Calculated properties

## LiCuO4 (Amm2)
DFT (PBEsol) results
density: 4.052 g/cm³
mean distance to the nearest neighbour: 1.846 Å
lattice constant a: 3.430 Å
lattice constant b: 3.023 Å
lattice constant c: 10.63 Å
mean distance from the Li site to its 6 nearest neighbours: 2.052 Å

## NbSeS (P-3m1)
r2SCAN+D3(BJ) results
density: 5.426 g/cm³
mean distance to the nearest neighbour: 2.533 Å
lattice constant a: 3.392 Å
lattice constant c: 25.06 Å
mean distance from the Nb site to its 6 nearest neighbours: 2.534 Å

## cubic perovskite CsCdF3
DFT (PBEsol) results
density: 5.653 g/cm³
mean distance to the nearest neighbour: 2.416 Å
lattice constant a: 4.461 Å
mean distance from the Cd site to its 6 nearest neighbours: 2.231 Å
measured: density = 5.639 g/cm³ (perovskite (cubic), 298 K, X-ray), a = 4.47 Å

## GdAuSb2 (P4/nmm)
DFT (PBEsol) results
density: 10.56 g/cm³
mean distance to the nearest neighbour: 2.985 Å
lattice constant a: 4.363 Å
lattice constant c: 9.877 Å
mean distance from the Gd site to its 12 nearest neighbours: 3.248 Å

## sulvanite (Cu3VS4)
DFT (PBEsol) results
density: 4.043 g/cm³
mean distance to the nearest neighbour: 2.235 Å
lattice constant a: 5.335 Å
mean distance from the S site to its 4 nearest neighbours: 2.261 Å
measured: density = 3.86 g/cm³ (sulvanite), a = 5.391 Å (sulvanite, X-ray diffraction)

## AlBP2 (C2/m)
rev-vdW-DF2 results
density: 2.738 g/cm³
mean distance to the nearest neighbour: 2.036 Å
lattice constant a: 24.09 Å
lattice constant b: 3.378 Å
lattice constant c: 6.026 Å
β of the conventional cell: 99.33 °

## ScBN2 (P3m1)
DFT (PBEsol) results
density: 3.492 g/cm³
mean distance to the nearest neighbour: 1.686 Å
lattice constant a: 3.043 Å
lattice constant c: 4.969 Å
mean distance from the Sc site to its 4 nearest neighbours: 2.004 Å

## CoPtGeSi (Pm)
DFT (PBE) results
density: 10.26 g/cm³
mean distance to the nearest neighbour: 2.384 Å
lattice constant a: 5.367 Å
lattice constant b: 3.528 Å
lattice constant c: 6.062 Å
β of the conventional cell: 90.63 °

## Cd3SnSe3Te (P3m1)
DFT (PBEsol) results
density: 5.440 g/cm³
mean distance to the nearest neighbour: 2.705 Å
lattice constant a: 4.325 Å
lattice constant c: 15.46 Å
mean distance from the Sn site to its 4 nearest neighbours: 3.019 Å

## Sb2Te3 (Immm)
PBE+D3(BJ) results
density: 6.813 g/cm³
mean distance to the nearest neighbour: 3.080 Å
lattice constant a: 4.354 Å
lattice constant b: 6.253 Å
lattice constant c: 22.43 Å
shortest distance from Sb to another atom: 3.038 Å
measured: Sb2Te3 (R-3m): density = 6.5 g/cm³ (300 K)

## Ti4S2Se3Te3 (P3m1)
PBE+D3(BJ) results
density: 5.424 g/cm³
mean distance to the nearest neighbour: 2.562 Å
lattice constant a: 3.483 Å
lattice constant c: 25.50 Å
mean distance from the Ti site to its 6 nearest neighbours: 2.610 Å

## α-NaMnO2
DFT (PBEsol) results
density: 4.257 g/cm³
mean distance to the nearest neighbour: 2.022 Å
lattice constant a: 5.690 Å
lattice constant b: 2.842 Å
lattice constant c: 5.781 Å
β of the conventional cell: 113.5 °
measured: a = 5.663, b = 2.86, c = 5.804 Å (X-ray powder diffraction, on the paper's own axes); NaMnO2 (β, Pmmn): density = 4.2 g/cm³

## Ge2As2STe4 (Cm)
DFT (r2SCAN) results
density: 5.510 g/cm³
mean distance to the nearest neighbour: 2.614 Å
lattice constant a: 12.94 Å
lattice constant b: 5.711 Å
lattice constant c: 9.295 Å
β of the conventional cell: 132.7 °

## PbHg4SeTe4 (R3m)
DFT (PBEsol) results
density: 7.495 g/cm³
mean distance to the nearest neighbour: 2.800 Å
lattice constant a: 4.560 Å
lattice constant c: 59.02 Å
mean distance from the Hg site to its 4 nearest neighbours: 2.789 Å

## TiZr2NbSi4 (Pmm2)
DFT (PBEsol) results
density: 5.493 g/cm³
mean distance to the nearest neighbour: 2.613 Å
lattice constant a: 3.682 Å
lattice constant b: 7.453 Å
lattice constant c: 4.798 Å
mean distance from the Nb site to its 10 nearest neighbours: 2.783 Å

## MnPtAgPb (P-42m)
DFT (PBEsol) results
density: 13.17 g/cm³
mean distance to the nearest neighbour: 2.832 Å
lattice constant a: 6.952 Å
lattice constant c: 5.898 Å

## HfPbGe2 (P-4m2)
DFT (PBEsol) results
density: 7.393 g/cm³
mean distance to the nearest neighbour: 2.655 Å
lattice constant a: 4.425 Å
lattice constant c: 6.091 Å
mean distance from the Hf site to its 4 nearest neighbours: 2.622 Å

## SrVP2 (Cmce)
DFT (r2SCAN) results
density: 3.530 g/cm³
mean distance to the nearest neighbour: 2.437 Å
lattice constant a: 6.585 Å
lattice constant b: 12.88 Å
lattice constant c: 8.901 Å
mean distance from the P site to its 2 nearest neighbours: 2.258 Å

## CsRbNaScF6 (P42/mmc)
DFT (PBEsol) results
density: 4.056 g/cm³
mean distance to the nearest neighbour: 2.261 Å
lattice constant a: 6.145 Å
lattice constant c: 8.679 Å

## Sr2ZrHfO6 (P4/mbm)
DFT (PBE) results
density: 6.392 g/cm³
mean distance to the nearest neighbour: 2.199 Å
lattice constant a: 5.797 Å
lattice constant c: 8.365 Å

## Cs2PbGeBr6 (Fm-3m)
DFT (PBEsol) results
density: 4.677 g/cm³
mean distance to the nearest neighbour: 3.007 Å
lattice constant a: 11.33 Å
mean distance from the Br site to its 2 nearest neighbours: 2.833 Å

## L12-ordered PtFe3
DFT (PBE) results
density: 11.56 g/cm³
mean distance to the nearest neighbour: 2.641 Å
lattice constant a: 3.735 Å
mean distance from the Fe site to its 12 nearest neighbours: 2.641 Å
measured: a = 3.727 Å

## La2ScAlO6 (P21/c)
DFT (PBEsol) results
density: 6.206 g/cm³
mean distance to the nearest neighbour: 2.028 Å
lattice constant a: 5.525 Å
lattice constant b: 5.529 Å
lattice constant c: 9.543 Å
β of the conventional cell: 125.1 °

## SiS2 (P63/mmc)
PBE+D3(BJ) results
density: 2.925 g/cm³
mean distance to the nearest neighbour: 2.359 Å
lattice constant a: 3.212 Å
lattice constant c: 11.72 Å
shortest distance from Si to another atom: 2.359 Å
measured: SiS2 (orthorhombic, Ibam): density = 2.02 g/cm³